We ran DFT-PBE on La3Pd5Ni2As4 in C2/m and found that its maximum local spin moment is 0.000 μB.
We ran GFN1-xTB (tight binding) on gallium arsenide (GaAs) and found that its calculated Vickers hardness (empirical relation) is 4.475 GPa, its polycrystalline longitudinal elastic wave velocity v$_{l}$ is 4.377 km s⁻¹, its transverse elastic wave velocity in the polycrystal is 2.438 km s⁻¹ and its elastic-constant Debye temperature T$_{D}$ is 279.9 K. Experiment gives it a Knoop hardness of 750 kgf/mm² (300 K), a longitudinal speed of sound of 5.24 km/s, a transverse speed of sound of 3.35 km/s (300 K) and a Debye temperature of 344 K (0 K).
We ran DFT-PBE on NbMoCo6 in P-6m2 (-2.4% uniaxial strain along [11-20]) and found that its density of states within about 0.2 eV of the Fermi energy is 0.832 states/eV per atom, its degree of spin polarisation around E$_{F}$ is 6.54 %, its maximum local spin moment is 0.438 μB, its E$_{strained}$ − E$_{unstrained}$ is 7.635 meV atom⁻¹ and its uniaxial stress σ (positive in tension) is -8.715 GPa.
When Sr2MgReO6 in Fm-3m (+2.25% shear strain between [001] and [110]) is calculated with DFT-PBE, the magnetization M is 0.10 Bohr magnetons per atom.
When monoclinic ordered Sn$_{0.2}$Ge$_{0.1}$Si$_{0.7}$ in Cm (+2% biaxial strain in (010), no Poisson relaxation) is calculated with DFT-PBEsol, the calculated lowest direct band-gap energy E$_{dir}$ is 0.422 eV.
When orthorhombic HfSnGe$_{2}$O$_{8}$ in Cmm2 ((001) biaxial strain, ε = +0.75%) is calculated with DFT-PBEsol, the static relative permittivity is 18.5.
When hexagonal Fe$_{2}$CoNi intermetallic in P-6m2 is calculated with SevenNet-0 (machine-learned potential), the atomic volume is 11.3 Å³/atom.
We ran r²SCAN+rVV10 on BN in P-6m2 (started as WC type) and found that its second-order elastic constant C$_{44}$ is -319.9 GPa and its relative total energy (P-6m2 phase taken as zero) is 2726 meV atom⁻¹.
We ran DFT-PBE on tetragonal yttrium nickel silicide (YNi$_{2}$Si$_{2}$) in I4/mmm and found that its density of states within about 0.2 eV of the Fermi energy is 0.635 states/eV per atom.
When hexagonal zirconium nitride (ZrN) in P6$_{3}$/mmc ((0001) biaxial strain, ε = +1.6%) is calculated with optB88-vdW, the calculated band gap is 0.00 eV. Experiment gives unstrained ZrN (Fm-3m) a band gap of 0 eV (a metal, no gap).
We ran DFT (LDA) on cubic ScN and found that its B$_{0}$ is 221 GPa. Measurements on ScN (Fm-3m) find a bulk modulus of 221 GPa (powder, synchrotron XRD in a diamond anvil cell to 53.9 GPa).
We ran DFT-r2SCAN on cubic hafnium molybdenum carbide (Hf$_{3}$MoC$_{4}$) in Pm-3m and found that its ν$_{VRH}$ is 0.209, its polycrystalline longitudinal elastic wave velocity v$_{l}$ is 6.717 km s⁻¹, its transverse elastic wave velocity in the polycrystal is 4.072 km s⁻¹ and its elastic-constant Debye temperature T$_{D}$ is 587.9 K.
We ran PET-OMat-S (machine-learned potential) on rhombohedral nickel copper silicide (Ni$_{3}$Cu$_{3}$Si$_{2}$) in R-3m and found that its atomic volume is 11.3 Å³/atom.
When MgZnGa4O8 in F-43m is calculated with DFT-PBEsol (remark: doubtful), the directionally averaged hole effective mass (harmonic mean) is 2.121 m_e.
When monoclinic Mn$_{2}$P$_{2}$O$_{7}$ in P2$_{1}$/c (+1.6% biaxial strain in (001), no Poisson relaxation) is calculated with DFT (LDA) (remark: not the ground state), the directionally averaged hole effective mass (harmonic mean) is 1.599 m_e, the maximum local spin moment is 4.473 μB, the E$_{strained}$ − E$_{unstrained}$ is 4.221 meV atom⁻¹ and the average in-plane stress (σ$_{xx}$ + σ$_{yy}$)/2 (tensile > 0) is 4.322 GPa.
When Zr in Fm-3m is calculated with SCAN (remark: doubtful: it includes the strain energy of another functional's geometry), the energy relative to the body-centred cubic (bcc) structure is -47.88 meV atom⁻¹.